First-principles data

According to GGA-PBEsol, the Pt-Fe compound PtFe (Pm-3m) (remark: not the ground state) has a net magnetic moment μ of 1.70 μB/atom. In the lab, PtFe (P4/mmm) shows a net moment of 1.7 μB/atom.
According to PBE+U, MgLa2CrO6 (magnesium lanthanum chromium oxide) (P-1) has a net magnetic moment μ of 0.20 μB/atom.
At the TPSS level, MnTe (manganese telluride) (P63/mmc) (+1% uniaxial strain parallel to [11-20]) (remark: not the ground state) shows a net magnetic moment μ of 1.95 μB/atom.
According to LDA+U, Bi2FeAlO6 (R-3) (+1% biaxial strain in the (0001) plane) has a net magnetic moment μ of 0.50 μB/atom.
At the LAK level, RbV2O5 (Pmmn) shows a net magnetic moment μ of 0.12 μB/atom.
According to GGA-PBEsol, Mn2SbPb (P-6m2) has a net magnetic moment μ of 1.59 μB/atom.
According to WC, Co (Fm-3m) has a net magnetic moment μ of 1.63 μB/atom. Measurements on it find a saturation moment per atom of 1.751 μB (fcc, extrapolated from measurements above the hcp-fcc transformation).
At the BLYP level, the V-Mn-Hf compound VMn2Hf (Fm-3m) (remark: doubtful) shows a net magnetic moment μ of 0.13 μB/atom.
At the GGA-PBE level, VAg3 (Pm-3m) shows a net magnetic moment μ of 0.88 μB/atom.
According to GGA-PBEsol, full-Heusler VMn2Al (remark: doubtful) has a net magnetic moment μ of 0.49 μB/atom. When it is measured, the saturation moment per atom is 0.5 μB (L2_1 Heusler).
At the TPSS level, rhombohedral BiFeO3 (R3c) (+1.5% isotropic strain within the (0001) plane) shows a net magnetic moment μ of 0.00 μB/atom. In experiments on BiFeO3 (perovskite), the saturation moment per atom is 0.01 μB (in a saturating field, 5 K, weak ferromagnetism of canted antiferromagnet, epitaxial film, SQUID magnetometry).
According to r²SCAN, CaNiB3O7 (Cmme) has a net magnetic moment μ of 0.08 μB/atom.
According to GGA-PBE, WVS4 (tungsten vanadium sulfide) (P-6m2) (biaxially strained by -3% in the (0001) plane, cell otherwise fixed) has a net magnetic moment μ of 0.10 μB/atom.
At the PW91 level, calcite-type CrBO3 (spin-polarized, FM) shows a net magnetic moment μ of 0.60 μB/atom.
At the r²SCAN level, FeNiB (iron nickel boride) (Cm) shows a net magnetic moment μ of 0.88 μB/atom.
According to PBE+U, quadruple perovskite LaMn7O12 (C2/m) has a net magnetic moment μ of 1.40 μB/atom. Experimentally, it has a net moment of 0.2 μB/atom (a remanent moment, at a low temperature, by magnetisation measurements, on a polycrystal).